Calculated properties

According to HSE06, ordered FrBa0.5Sr0.5F3 in Fm-3m (+2% (111) biaxial strain) has a V/N of 24.7 Å³/atom.
According to PBEsol+U, CdZn3Se3Te in R3m has a V/N of 24.5 Å³/atom.
At the r2SCAN level, ordered SnS0.25Se0.75 in R-3m shows a V/N of 26.6 Å³/atom.
According to PET-OMat-S (machine-learned potential), AuCuGaAl in Cmme has a V/N of 16.2 Å³/atom.
According to r2SCAN+D3(BJ)-ATM, AlInTiY in P4mm (remark: not the ground state) has a V/N of 21.1 Å³/atom.
At the PBEsol level, PtNiNb in C2/c (+4.5% (001) biaxial strain) shows a V/N of 15.0 Å³/atom.
According to rigid-ion Morse (force field), MgCa3O4 in Pmmm has a V/N of 12.7 Å³/atom.
At the WC level, ordered InP0.25As0.5Sb0.25 in I-42m shows a V/N of 29.5 Å³/atom.
According to Stillinger-Weber (force field), ordered CdS0.25Te0.375Se0.375 in P1 has a V/N of 29.1 Å³/atom.
According to OFR2, RhPtB2 in I-4m2 (at a pressure of 1.5 GPa) has a V/N of 13.3 Å³/atom.
According to vdW-DF, LuY2F3Br6 in C2/m has a V/N of 30.5 Å³/atom.
According to EAM (force field), MoW4Ta2 in R-3m has a V/N of 16.4 Å³/atom.
At the r2SCAN+rVV10 level, AuNi in P4/nmm shows a V/N of 13.9 Å³/atom.
At the LDA level, BaO in P6_3/m shows a V/N of 30.5 Å³/atom.
At the MACE-MPA-0 (machine-learned potential) level, K2CsAsO4 in I-42m (at a pressure of 10 GPa) shows a V/N of 17.3 Å³/atom.
At the PBEsol level, Rh2O3(II)-type Ga2O3 (-1% (100) biaxial strain) shows a V/N of 9.4 Å³/atom. As measured, unstrained Ga2O3 (C2/m) has a volume of 10.44 Å³/atom (273 K, diffraction).
According to MACE-MPA-0 (machine-learned potential), SnAl4Sb in P4/mmm has a V/N of 23.1 Å³/atom.
At the r2SCAN level, IrPdGe in P4/nmm shows a V/N of 15.7 Å³/atom.
According to LDA, kotulskite (PdTe) (+2.4% (10-10) biaxial strain) has a V/N of 21.0 Å³/atom. In experiments on unstrained PdTe (P63/mmc), the volume is 21.17 Å³/atom (diffraction).
At the HISS level, ZnCu2SiSeSTe2 in Cm shows a V/N of 23.0 Å³/atom.
At the HSE06 level, ordered Sc0.25In0.25Al0.5N in Cm shows a V/N of 10.2 Å³/atom.
According to mBEEF, BaTe3 in C2/m has a V/N of 38.9 Å³/atom.
At the LDA level, AuMgSb in F-43m shows a V/N of 21.7 Å³/atom.
According to SCAN, RhTa in P4/nmm has a V/N of 15.8 Å³/atom.
According to PBEsol, RbKP2F8 in C2 has a V/N of 17.6 Å³/atom.
At the HSE06+D3 level, SbF3 in Cmcm shows a V/N of 14.7 Å³/atom. In the lab, SbF3 (Ama2) shows a volume of 16.76 Å³/atom (diffraction).
According to SevenNet-0 (machine-learned potential), Ga4BSb5 in R3m has a V/N of 27.2 Å³/atom.
At the HSE06 level, L1₂-ordered AgPt3 (+1.6% (001) biaxial strain) shows a V/N of 15.7 Å³/atom. Experiment gives unstrained AgPt3 (Pm-3m) a volume of 14.83 Å³/atom (diffraction).
According to SOGGA, Al3NiZnIrZr3 in P-6 has a V/N of 16.5 Å³/atom.
According to r2SCAN, ordered MgSe0.5Te0.5 in R-3m has a V/N of 23.4 Å³/atom.
According to PET-MAD-S 1.6 (machine-learned potential), FrBiBr6 in R-3 (+0.75% biaxial strain in the (11-20) plane) has a V/N of 35.9 Å³/atom.
At the LDA level, anti-CdI2-type Ti2O in P-3m1 shows a V/N of 11.6 Å³/atom.